crystal; symmetry; case; theory; remark; result; experiment
EuCd11; I41/amd; -; PBEsol; doubtful; electronic density of states near the Fermi level (within about 0.4 eV) 0.618 states/eV per atom; -
tetragonal BaCuN; P4_2/mmc; Ag-on-Cu substitution, sublattice concentration 1/8; PBEsol; -; electronic density of states near the Fermi level (within about 0.4 eV) 0.298 states/eV per atom; -
monoclinic Cs6Fe2O5; Cm; -; rev-vdW-DF2+U; -; highest spin magnetic moment among all atomic sites 3.562 μ_B; -
tetragonal Mg4GaSn; P4/mmm; (101) facet, 3.8 Å slab; r2SCAN+D3(BJ)-ATM; -; electronic density of states near the Fermi level (within about 0.2 eV) 0.543 states/eV per atom; -
Pd9AuSn2; P4/mmm; neutral Pd vacancy (site 4 of 4), 24-atom cell; mTASK; -; electronic density of states near the Fermi level (within about 0.4 eV) 0.632 states/eV per atom; -
hexagonal Tl3BO3; P6_3/m; neutral missing Tl atom, pure-element reservoirs, 28-atom supercell; r2SCAN+rVV10; doubtful: it includes the strain energy of another functional's geometry; energy of formation 1.87 eV; -
monoclinic Ti3VC3N; Cm; -; GAM; -; electronic density of states near the Fermi level (within about 0.4 eV) 0.353 states/eV per atom; -
4Ha-NbSe2; -; Br-on-Se substitution (site 1 of 4), sublattice concentration 1/24; TM; -; electronic density of states near the Fermi level (within about 0.4 eV) 0.724 states/eV per atom; -
SiTe2; -; Sn-on-Si substitution in a sheet, sublattice concentration 1/8; TPSS; doubtful: it includes the strain energy of another functional's geometry; energy of substitution -0.12 eV; -
hexagonal Lu2O3; -; -; r2SCAN+D4; -; volume per atom 12.6 Å^3/atom; Lu2O3 (I213): volume 14.02 Å³/atom (diffraction)
tetragonal InGaAl2N4; I-42m; neutral missing In atom, pure-element reservoirs, 40-atom supercell; r2SCAN; -; energy of formation 5.94 eV; -
chalcopyrite CdSiAs2; -; -; DD-r2SCANH; -; "theoretical maximum bandgap in the neighbourhood of the Fermi energy 1.495 eV; theoretical energy of the lowest unoccupied state relative to the highest occupied state 1.495 eV"; band gap 1.6 eV
rhombohedral KInSbH; R3m; (11-20) facet, 13.6 Å slab; HSE06; -; E_vac − E_VBM 4.29 eV; -
cubic ScRu2Bi; Fm-3m; (110) facet, 6.8 Å slab; LDA; doubtful: it includes the strain energy of another functional's geometry; surface energy γ 1.92 J/m^2; -
orthorhombic In2PSb; Amm2; (110) facet, 3.6 Å slab; N12; -; theoretical VBM–CBM gap 0.00 eV; -
hexagonal Te2Se; P6_3mc; nanosheet, 4 ML; r2SCAN+D4; doubtful; work function 5.85 eV; -
hexagonal TaWGe; P-62m; (10-10) facet, 18.3 Å slab; HSE12; -; electronic density of states near the Fermi level (within about 0.2 eV) 0.302 states/eV per atom; -
SrLaCuTe3; P21/m; -; HSE06; -; ΔHf -1.47 eV atom⁻¹; -
orthorhombic TiRuSi; Pnma; -; LDA; -; electronic density of states near the Fermi level (within about 0.4 eV) 0.606 states/eV per atom; -
tetragonal NiSi2; I4/mmm; Mn-on-Ni substitution, (001)-oriented, in-plane biaxial strain of -0.75%, 1 of 8 sites doped; PBEsol; -; electronic density of states near the Fermi level (within about 0.4 eV) 0.244 states/eV per atom; -
Mo3VS4Te4; Imm2; neutral Te-on-Mo antisite (3-fold site), 24-atom cell; HSE06; -; electronic density of states near the Fermi level (within about 0.4 eV) 0.339 states/eV per atom; -
hexagonal Co2Al5; P6_3/mmc; -; LDA; doubtful: it includes the strain energy of another functional's geometry; ΔHf -0.48 eV atom⁻¹; formation enthalpy -70 kcal/mol (298 K)
Ti3Co4Ge4; Immm; -; r2SCAN; -; ΔHf -0.46 eV atom⁻¹; -
orthorhombic TiNiGeSi; Pmn2_1; (100) facet, 7.7 Å slab; LDA; -; work function 4.54 eV; -